crystal & symmetry & system & functional & remark & result & experiment \\
\hline
layered perovskite Sr$_{2}$MoO$_{4}$ & I4/mmm & uniaxial [110] strain of +2.4% & DFT (PBE) & - & density of states within about 0.2 eV of the Fermi level 0.384 states/eV per atom & - \\
Mo1 Pd1 Se6 Ti1 & - & sheet & DFT (PBE) & - & density of states within about 0.2 eV of the Fermi level 0.207 states/eV per atom & - \\
tetragonal Co1 Fe2 Ru1 & P4/mmm & - & SCAN & - & density of states within about 0.2 eV of the Fermi level 0.652 states/eV per atom; mean Fermi velocity 3.185 10⁵ m/s; spin polarisation near the Fermi level 17.67 %; largest spin moment on one atom 3.080 μB & - \\
hexagonal Si2 W1 & P6/mmm & - & r2SCAN meta-GGA & - & density of states within about 0.2 eV of the Fermi level 0.394 states/eV per atom; mean Fermi velocity 8.486 10⁵ m/s & - \\
PtCo2Ni & P4/mmm & - & DFT (PBEsol) & - & density of states within about 0.2 eV of the Fermi level 1.088 states/eV per atom; mean Fermi velocity 3.144 10⁵ m/s; spin polarisation near the Fermi level -68.44 %; largest spin moment on one atom 1.904 μB & - \\
δ′-NbN & - & - & rSCAN & - & density of states within about 0.2 eV of the Fermi level 0.285 states/eV per atom & - \\
orthorhombic Ag1 Al1 Cu1 & Pmmm & - & DFT (PBE) & - & density of states within about 0.2 eV of the Fermi level 0.351 states/eV per atom; mean Fermi velocity 9.135 10⁵ m/s & - \\
trigonal Hf1 Mo1 Se1 Te3 & P3m1 & fixed TiMoSeTe$_{3}$ cell & rev-vdW-DF2 & - & density of states within about 0.2 eV of the Fermi level 0.374 states/eV per atom & - \\
trigonal Al1 Ir1 & P3m1 & (0001) biaxial strain, ε = -3% & r2SCAN meta-GGA & - & density of states within about 0.2 eV of the Fermi level 0.534 states/eV per atom & - \\
trigonal C1 N2 V6 & P312 & - & DFT (PBEsol) & - & density of states within about 0.2 eV of the Fermi level 0.508 states/eV per atom & - \\
orthorhombic O6 Pb2 Ru1 Ti1 & Pmm2 & (001) biaxial strain, ε = +0.8% & DFT (PBE) & doubtful: the k-mesh, or the interpolation on it, may be too coarse & density of states within about 0.2 eV of the Fermi level 0.367 states/eV per atom; spin polarisation near the Fermi level 20.61 % & - \\
rock-salt FeO & - & (111) biaxial strain, ε = +0.8% & r2SCAN meta-GGA & - & density of states within about 0.2 eV of the Fermi level 0.609 states/eV per atom; mean Fermi velocity 3.178 10⁵ m/s; spin polarisation near the Fermi level -99.89 %; largest spin moment on one atom 3.679 μB; energy relative to the unstrained cell 0.820 meV/atom; mean in-plane stress, positive in tension 1.800 GPa & FeO (Fm-3m): ordered moment 4.03 μB (for Fe, for the composition Fe₀.₉₉O, at 8 K, by neutron diffraction, on a powder) \\
fluorite-type LaH$_{2}$ & - & - & DFT (PBEsol) & - & density of states within about 0.2 eV of the Fermi level 0.314 states/eV per atom; mean Fermi velocity 5.124 10⁵ m/s; Drude plasma energy (mean over directions) 3.963 eV; resistivity times mean free path, ρλ (mean over directions) 16.75 10⁻¹⁶ Ω m² & LaH2 (Fm-3m): plasma energy 3.88 eV (film, ellipsometry) \\
L21 ZnCo$_{2}$Ge & - & - & RPBE & - & density of states within about 0.2 eV of the Fermi level 0.646 states/eV per atom; mean Fermi velocity 2.945 10⁵ m/s; largest spin moment on one atom 0.251 μB & - \\
rhombohedral C1 N1 Ta1 Zr1 & R3m & - & LDA (VWN) & - & density of states within about 0.2 eV of the Fermi level 0.298 states/eV per atom; mean Fermi velocity 7.601 10⁵ m/s & - \\
tetragonal Co1 Fe1 La2 Si2 & P$\bar{4}$m2 & (001) biaxial strain, ε = -2.25% & DFT-LDA & doubtful: the average over energy may be far from the value at the Fermi level itself, and can even change the other way & density of states within about 0.2 eV of the Fermi level 0.493 states/eV per atom & - \\